Calculated properties

zincblende boron nitride by HSE06+D3 => lattice parameter a 3.580 angstrom; vs expt.: a = 3.62 Å (zincblende, 298 K)
NaSb (P2_1/c, no. 14) by AM05 => lattice parameter a 6.756 angstrom, unit-cell edge length b 6.359 angstrom, c 12.446 angstrom, angle between the a and c axes 117.36 °; vs expt.: a = 6.8, b = 6.34, c = 12.48 Å (experimental cell quoted from Crystal Structures 1, on the paper's own axes)